{"compound": "Ta2NbVO10", "space_group": "Pm", "method": "r2SCAN meta-GGA", "shortest distance from V to its first shell of neighbours [Å]": 1.602, "longest distance from V to its first shell of neighbours [Å]": 2.038}
{"compound": "GeBi2Te4", "system": "isolated sheet", "method": "HSE06@PBE", "electron affinity [eV]": 4.06}
{"compound": "ordered WS1.25Se0.75", "space_group": "Cm", "system": "under uniaxial strain of +0.5% in the [001] direction", "method": "PET-MAD-S 1.6+D3(BJ) (machine-learned potential)", "volume [Å³/atom]": 19.0}
{"compound": "Co2RuSi", "space_group": "Fm-3m", "method": "DFT (PBEsol)", "remark": "without LO-TO splitting", "top optical phonon [cm-1]": 271}
{"compound": "ordered Sn0.5Ge0.5", "space_group": "P63mc", "system": "at a pressure of 1 GPa", "method": "DFT (PBEsol)", "calculated band gap [eV]": 0.00}
{"compound": "ordered Sr0.5Ca0.5TiO3", "space_group": "I-42m", "system": "under uniaxial strain of +0.5% in the [110] direction", "method": "DFT (PBE)", "energy relative to the unstrained cell [meV/atom]": 0.055, "uniaxial stress, positive in tension [GPa]": 1.039}
{"compound": "gamma-TiCu", "space_group": "P4/nmm", "system": "at 10 GPa", "method": "DFT (PBEsol)", "volume [Å³/atom]": 13.0, "expt.": "TiCu (P4/nmm) at ambient pressure: volume = 14.22 Å³/atom (diffraction)"}
{"compound": "ordered Ga2Se1.5Te1.5", "space_group": "C2", "system": "cell parameters taken from Sc4Se3Te3", "method": "DFT (PBEsol)", "mean distance to the nearest neighbour [Å]": 2.558, "mean distance from the Ga site to its 6 nearest neighbours [Å]": 2.735}
{"compound": "SiGe5N8", "space_group": "Pm", "system": "+1.5% biaxial strain in the (001) plane", "method": "r2SCAN meta-GGA", "mean electron mass [m_e]": 0.28}
{"compound": "Mg2TiSiO6", "space_group": "Cm", "method": "DFT (PBE)", "density [g/cm³]": 3.628, "mean distance to the nearest neighbour [Å]": 1.846, "lattice constant a [Å]": 11.16, "lattice constant b [Å]": 2.899, "lattice constant c [Å]": 6.471, "β of the conventional cell [°]": 105.4}
{"compound": "HCrO2", "space_group": "Pnma", "method": "MACE-MPA-0 (machine-learned potential)", "energy relative to the Cmcm structure [meV/atom]": -50.99}
{"compound": "ordered Ga0.4Al0.6As", "space_group": "I-4m2", "method": "DFT (PBE)", "remark": "doubtful", "static permittivity": 13.6}
{"compound": "CrFeO3", "space_group": "R32", "system": "(11-20) plane strained biaxially by +2.25%", "method": "PET-OMat-S (machine-learned potential)", "volume [Å³/atom]": 10.7}
{"compound": "SiSn", "space_group": "Pmma", "system": "-2.4% biaxial strain in the (001) plane, other dimensions held", "method": "DFT (PBEsol)", "energy relative to the unstrained cell [meV/atom]": 15.15, "mean in-plane stress, positive in tension [GPa]": -3.824}
{"compound": "In2GeSiO7", "space_group": "Cm", "system": "+0.75% biaxial strain in the (100) plane", "method": "HSE06@PBE", "calculated smallest direct gap [eV]": 3.892}
{"compound": "YScAlN3", "space_group": "Imm2", "system": "-2% biaxial strain in the (010) plane", "method": "DFT (PBEsol)", "energy relative to the unstrained cell [meV/atom]": 13.44, "mean in-plane stress, positive in tension [GPa]": -9.725}
{"compound": "wurtzite indium(III) nitride", "method": "DFT-LDA", "remark": "doubtful", "elastic constant C44 [GPa]": 48.98, "Poisson's ratio (Hill average)": 0.334, "Vickers hardness (empirical estimate) [GPa]": 8.300, "longitudinal speed of sound in a polycrystal [km/s]": 5.555, "transverse speed of sound in a polycrystal [km/s]": 2.775, "elastic Debye temperature [K]": 375.9, "expt.": "Knoop hardness = 1140 kgf/mm², or 11.18 GPa (wurtzite), Debye temperature = 660 K (298 K); InN (P63mc): C44 = 55 GPa (film, grazing-incidence inelastic x-ray scattering)"}
{"compound": "GaScAl2O6", "space_group": "R3", "system": "(0001) plane strained biaxially by +2%", "method": "DFT (PBEsol)", "calculated smallest direct gap [eV]": 4.048}
{"compound": "ordered Ba0.5Ca0.5TiO3", "space_group": "P4/mmm", "system": "shear strain of +2.25% between the [110] and [001] directions", "method": "DFT (PBEsol)", "energy relative to the unstrained cell [meV/atom]": 1.725, "shear stress [GPa]": 2.077}
{"compound": "BAl3PSbAs2", "space_group": "Amm2", "method": "PET-OMat-S (machine-learned potential)", "remark": "without LO-TO splitting", "top optical phonon [cm-1]": 545}
{"compound": "ordered Si0.5Ge0.4Sn0.1", "space_group": "R3m", "system": "(0001) plane strained biaxially by +1.6%", "method": "DFT (PBE)", "strain normal to the (0001) plane [%]": -0.586}
{"compound": "stannic oxide", "system": "isolated sheet, cell parameters taken from PtO2", "method": "DFT-LDA", "calculated band gap [eV]": 3.21}
{"compound": "HfVTi2O8", "space_group": "Cmm2", "system": "(100) plane strained biaxially by +0.5%", "method": "optB86b-vdW", "remark": "doubtful", "spin polarisation near the Fermi level [%]": 91.58}
{"compound": "MoReS4", "system": "isolated sheet, uniaxial ε = -0.5% along the shortest lattice translation", "method": "DFT (PBEsol)", "calculated band gap [eV]": 0.00}